Calculated properties

Crystal, Space group, System, measured, Theory, Remark, Result
KLaNi4As4, P4/mmm, -, -, r²SCAN, -, mean surface energy of the equilibrium morphology 0.59 J/m²; area fraction of the dominant facet family in the Wulff shape 36 %; flatness of the Wulff polyhedron 2; crystal elongation from the Wulff construction 1; ECS sphericity 0.86; E_form (5 nm NP) -0.556 eV per atom
K₃O, No. 193, -, -, r2SCAN+rVV10, -, crystal density 1.21 g/cm3; signed distance to the hull of all other phases (positive above) 47 meV per atom; E_coh per atom 2.27 eV per atom; total density of states (TDOS) at EF 0.39 per eV per atom
LiCoV4O8, R3m, -, -, r²SCAN, -, net magnetic moment μ 0.00 Bohr magnetons per atom
ScVGa4, I-4m2, -, -, r²SCAN, -, enthalpy of formation -0.37 eV per atom
Ru3Al2, I4/mmm, -, -, r²SCAN, the magnetic order is undecided, site magnetic moment (max.) 0.28 μ_B; saturation magnetization 0.00 T; absolute spin polarisation at the Fermi level 0.00 %; E(lowest non-FM order) − E(FM) -2 meV per magnetic atom
AsBCsNbO₆, No. 33, -, -, r²SCAN, -, enthalpy of formation -2.37 eV per atom
Al2ZrTe4, P-3m1, -, -, r2SCAN+D4, -, interlayer sliding barrier 1.48 meV Å⁻²; interlayer slip barrier (harder-to-shear interface if there are two) 1.48 meV Å⁻²
Na₈O₂₄S₆Si, No. 147, -, -, G0W0 from r2SCAN, -, quasi-particle gap from single-shot GW 9.48 eV
BPt₃, No. 193, -, -, r²SCAN, -, enthalpy of formation -0.22 eV per atom
H₂LaNiSn, No. 194, "(11-24) slab, spin-paired calculation", -, r²SCAN, -, electron work function 3.68 eV
NiSnO3, R3c, -, -, HSE, -, enthalpy of formation -1.58 eV per atom
Al₁₈GeMgMo₉Zn₇, No. 1, -, -, OFR2, -, net magnetic moment μ 0.00 Bohr magnetons per atom
BiMg₄Pd₇, No. 129, -, -, GGA-PBEsol, -, enthalpy of formation -0.51 eV per atom
Sr7PbO8, Fm-3m, -, -, HSE, -, calculated energy gap 3.86 eV
Ba2MgGe2O7, P-421m, -, -, HSE, -, calculated smallest direct gap 5.66 eV; crystal density 4.71 g/cm3; signed distance to the hull of all other phases (positive above) -19 meV per atom
SrMnGe, P4/nmm, -, "ordered moment = 3.29 μB (powder, for Mn, neutron diffraction)", r2SCAN+rVV10, -, site magnetic moment (max.) 3.95 μ_B; saturation magnetization 0.60 T; absolute spin polarisation at the Fermi level 36 %; E(lowest non-FM order) − E(FM) 10.7 meV per magnetic atom
TlSi6, R-3m, no spin, -, r2SCAN+rVV10, -, enthalpy of formation 0.07 eV per atom
Pt₂Zr, No. 62, -, -, r²SCAN, -, rigidity modulus 71 GPa; Young's modulus 192 GPa
Ga₅O₁₂Sc₃, No. 230, -, -, r²SCAN, -, crystal density 5.26 g/cm3; signed distance to the hull of all other phases (positive above) 51 meV per atom; E_coh per atom 5.72 eV per atom
BCa₃O₃P, No. 194, -, -, HSE, -, calculated energy gap 3.30 eV
MoO₄Sn, No. 62, -, -, r²SCAN, -, net magnetic moment μ 0.00 Bohr magnetons per atom
AgAuPd, No. 44, -, -, r²SCAN, -, crystal density 13.82 g/cm3; signed distance to the hull of all other phases (positive above) 4 meV per atom; E_coh per atom 3.58 eV per atom; total density of states (TDOS) at EF 0.28 per eV per atom
Cr₃GaMn₂S₈, No. 166, -, -, HSE, -, calculated energy gap 1.80 eV
AgGeInS₄, No. 33, -, -, HSE, -, calculated energy gap 2.61 eV